| crystal | space group | system | functional | remark | result | expt. |
|---|---|---|---|---|---|---|
| Ga | Pa-3 | - | r²SCAN-L | - | mean atomic volume 19 Å³/atom | Ga (Cmcm): volume = 18.63 Å³/atom (220 K, diffraction) |
| Nb2MoPt | P4/mmm | - | DFT-PBEsol | without LO-TO splitting | maximum zone-center phonon frequency (no LO-TO splitting) 239 cm^-1 | - |
| La3SeO3 | R-3 | - | vdW-DF-C09 | doubtful: the gap is so narrow that the bands may be crossed or inverted | computed minimum direct band gap 0.349 eV | - |
| TaFeGa5 | P4/mmm | biaxial ε∥ = -0.75%, (001) plane | DFT-PBEsol | - | strain-induced change in total energy 0.952 meV/atom; mean in-plane normal stress in the tension-positive convention -1.389 GPa | - |
| NaAlSe2 | I-42d | - | optB86b-vdW | doubtful: it includes the strain energy of another functional's geometry | formation energy per atom -1.1 eV per atom | - |
| BaCaSnO4 | Cmc21 | - | GAM | doubtful | hole effective mass mh* harmonically averaged over directions 2.335 mₑ | - |
| Ba3SnO4 | Amm2 | - | hybrid DFT (HSE06) | - | computed minimum direct band gap 3.233 eV; 50th-percentile optical transition energy 8.414 eV | - |
| C8H10N14O4 | P-1 | -1% biaxial strain in the (001) plane | r²SCAN+D3(BJ) | doubtful | conduction-band effective mass 4.90 mₑ | - |